Compound & Space group & System & Functional & Remark & Result & experiment \\
\hline
ScAl$_{4}$N$_{5}$ & Immm & -2.4% (001) biaxial strain & PBEsol & - & strong optical absorption onset E$_{onset}$ at 10 μm⁻¹ 3.898 eV; power reflection coefficient at 589 nm 20.90 %; refractive index at a wavelength of 589 nm 2.683; Im(ñ) at 589 nm 0.056; refractive index at a wavelength of 193 nm 2.873; Im(ñ) at 193 nm 0.764 & Al0.8Sc0.2N (wurtzite, P63mc): refractive index 2.124 (film, at 1550 nm, in the basal plane, prism coupling) \\
Zn5S4Te & I-4 & - & SevenNet-0 (machine-learned potential) & without LO-TO splitting & top zone-centre optical mode 264 cm⁻¹ & - \\
Mn$_{3}$CoNi$_{4}$ & P4/mmm & - & WC & - & magnetic moment 1.04 μB per atom & - \\
HfSe$_{2}$ & Pa$\bar{3}$ & - & rev-vdW-DF2 & - & Debye temperature Θ$_{D}$ from the average sound velocity 240.9 K & - \\
La$_{2}$Ni$_{3}$ & Cmce & uniaxial strain ε = +1% along [001] & r2SCAN & - & length of lattice vector a 4.960 Å; unit-cell parameter b 9.502 Å; length of lattice vector c 8.040 Å; theoretical density 7.957 g cm⁻³; mean nearest-neighbour (NN) spacing 2.653 Å; smallest first-neighbour distance of nickel 2.480 Å & La2Ni3 (Cmce): a = 5.114, b = 9.732, c = 7.907 Å (diffraction, on the paper's own axes) \\
SnGeO$_{4}$ & Cmmm & +2.4% (100) biaxial strain & PBEsol & - & average electron effective mass 0.16 m0 & - \\
Mg6SeS2Te3 & P31m & +0.5% biaxial strain in the (0001) plane & r2SCAN & doubtful & directionally averaged hole effective mass (harmonic mean) 0.522 m0 & - \\
AgCu$_{2}$TiSe$_{4}$ & I$\bar{4}$2m & using the AgCu$_{2}$SnSe$_{4}$ cell parameters & r2SCAN & - & mean nearest-neighbour (NN) spacing 2.464 Å; mean Ti-site bond distance (CN = 4) 2.429 Å & - \\
C14H14N4S6 & P-1 & - & r2SCAN+D3(BJ)-ATM & - & atomic volume 11.5 A^3/atom & - \\
U$_{2}$Fe$_{3}$Sn & P6$_{3}$/mmc & - & LDA & doubtful: it includes the strain energy of another functional's geometry & enthalpy of formation -0.07 eV/atom & - \\
MgMnCoPt & P$\bar{4}$2m & - & r2SCAN+rVV10 & - & density of states within about 0.4 eV of the Fermi energy 0.624 states/eV per atom; spin polarization near the Fermi level -37.50 %; largest on-site spin moment 3.731 Bohr magnetons & - \\
LiLa$_{2}$FeO$_{6}$ & R$\bar{3}$ & -3% (11$\bar{2}$0) biaxial strain & HSE06 & not the ground state & magnetic moment 0.30 μB per atom & - \\
Mo2OsTe4 & P-1 & - & PET-OMat-S (machine-learned potential) & - & enthalpy of formation -0.24 eV/atom & - \\
Sr$_{3}$Mg$_{4}$Y & P4/mmm & - & r2SCAN & - & bulk modulus K 25 GPa & - \\
Pb2B2SiO7 & P-421m & - & PBEsol & - & enthalpy of formation -2.15 eV/atom & - \\
NbW$_{4}$PtAl$_{2}$ & Pm & - & r2SCAN & - & atomic volume 15.7 A^3/atom & - \\